First-principles data

Ba2ZrTiO6 in Amm2, -3% biaxial strain in the (001) plane
functional: GGA-PBEsol
m_e*: 0.61 m0

ordered W₀.₅Mo₀.₅N in P6₃/mmc
functional: GGA-PBEsol
density of states N(E) averaged over approximately E_F ± 0.2 eV: 0.336 states/eV per atom

ordered CrW₀.₅Mo₀.₅N₂ in Cm, +1.2% equibiaxial strain in (100)
functional: PET-OMat-S (machine-learned potential)
mean atomic volume: 9.4 Å3/atom

AgNiIn₂ in F4̄3m
functional: PET-OMat-S (machine-learned potential)
lowest optical phonon frequency at Γ (imaginary shown as negative): 50.62 cm^-1

GeSiN₂O in P2₁, +1% strain applied along the [010] axis
functional: GGA-PBEsol
remark: doubtful
first-shell O bond distance (max.): 1.779 Å

KLaSi4 in Pmmm
functional: MACE-MPA-0 (machine-learned potential)
mean atomic volume: 22.5 Å3/atom

Al (aluminum), initial symmetry I4/mmm
functional: r2SCAN+rVV10
density of states N(E) averaged over approximately E_F ± 0.2 eV: 0.345 states/eV per atom
mean magnitude of the group velocity on the Fermi surface: 15.35 10⁵ m/s
Hill-averaged shear modulus G_H: 46.62 GPa
Young's modulus (Voigt–Reuss–Hill average): 120.0 GPa
C11: 147.7 GPa
C12: 67.40 GPa
experiment: shear modulus 26 GPa (bulk), Young's modulus 69 GPa (wire), C11 106.8 GPa (fcc, 298 K), C12 61 GPa (face-centred cubic, literature experiment)

Pb2HfTiO6 in Amm2
functional: SCAN
remark: doubtful: it includes the strain energy of another functional's geometry
E_f: -2.72 eV/atom

MoMn2P12 in C2/c
functional: GGA-PBE
E_f: -0.38 eV/atom

NiTmP in F4̄3m
functional: WC
remark: doubtful: the run may have ended in a false, metastable or unconverged electronic or spin state
density of states N(E) averaged over approximately E_F ± 0.2 eV: 4.474 states/eV per atom
mean magnitude of the group velocity on the Fermi surface: 0.426 10⁵ m/s
spin polarization ratio near the Fermi energy: -94.06 %
maximum site-projected spin moment: 1.585 μB

ThGa2 in P6/mmm, +1.5% biaxial strain in the (0001) plane
functional: GGA-PBEsol
calculated E_gap: 0.00 eV
experiment: unstrained ThGa2 (phase not stated): band gap 0 eV (a metal, no gap)

spinel magnesium indium selenide
functional: PET-OMat-S (machine-learned potential)
mean atomic volume: 26.9 Å3/atom

ScGe₂SbTe₅ in P3m1, +0.5% equibiaxial strain in (0001)
functional: rev-vdW-DF2
a-axis length: 4.237 Å
length of lattice vector c: 16.98 Å
density ρ: 5.977 g/cm^3
nearest-neighbor distance averaged over all atoms: 2.934 Å
shortest Ge–X distance (X in the first shell): 2.909 Å
first-shell Ge bond distance (max.): 3.109 Å

GaInSe₃ in R3̄
functional: r²SCAN
mean atomic volume: 23.6 Å3/atom

orthorhombic copper(II) selenide, (001) in-plane biaxial strain of +1.6%, no out-of-plane cell relaxation
functional: vdW-DF-C09
density of states N(E) averaged over approximately E_F ± 0.4 eV: 0.425 states/eV per atom
strain energy E_s: 6.808 meV atom⁻¹
average of the two in-plane principal stresses (tension taken as positive): 3.174 GPa

Mo₂W₂Nb in Fmm2, +0.75% equibiaxial strain in (001)
functional: GGA-PBEsol
density of states N(E) averaged over approximately E_F ± 0.2 eV: 0.481 states/eV per atom
strain energy E_s: 2.242 meV atom⁻¹
average of the two in-plane principal stresses (tension taken as positive): 3.271 GPa

HfNiLa₂O₆ in P4/mmm
functional: GGA-PBEsol
mean atomic volume: 12.6 Å3/atom

SnNiLa₂O₆ in P2₁/c, AFM stacking of FM (001) layers
functional: vdW-DF-C09
maximum site-projected spin moment: 1.521 μB

ordered Zr₀.₅Ti₀.₅O₂ in Cmmm
functional: HSE
calculated smallest direct gap: 3.831 eV
experiment: Zr0.5Ti0.5O2 (alloy, Pbcn): band gap 3.65 eV (diffuse reflectance at room temperature)

Zn₂HfSr in P4/mmm, +1% strain applied along the [001] axis
functional: r²SCAN
density of states N(E) averaged over approximately E_F ± 0.2 eV: 0.468 states/eV per atom

Au3Cu3Sn2 in Amm2, +4.5% uniaxial strain along [100]
functional: GGA-PBEsol
a-axis length: 4.534 Å
unit-cell parameter b: 6.010 Å
length of lattice vector c: 9.712 Å
density ρ: 12.79 g/cm^3
nearest-neighbor distance averaged over all atoms: 2.670 Å
shortest Sn–X distance (X in the first shell): 2.721 Å

Pb₄CoRu₃Cr₄ in Imm2
functional: GGA-PBE
maximum site-projected spin moment: 2.420 μB

Fe2CoNi in P4mm
functional: MACE-MPA-0 (machine-learned potential)
remark: doubtful: it relaxed to a cell whose proportions differ from the given one's by over 8%
mean atomic volume: 11.7 Å3/atom

AlGaInN₃ in P3m1
functional: LDA
remark: doubtful: it includes the strain energy of another functional's geometry
E_f: -0.55 eV/atom